cubic gallium(III) nitride by Tersoff (force field) => cell volume per atom 11.4 Å³ per atom [experiment: GaN (P63mc): volume 11.52 Å³/atom (diffraction)]
Ag11CuSn4 [Amm2], +0.8% biaxial strain in the (001) plane by PBEsol => cell volume per atom 18.1 Å³ per atom
CsCl-type thallium(I) iodide [Pm-3m] by PBE => cell volume per atom 39.2 Å³ per atom [experiment: volume 36.99 Å³/atom (diffraction)]
PbTiN2 [P4/nmm] by r2SCAN => cell volume per atom 14.4 Å³ per atom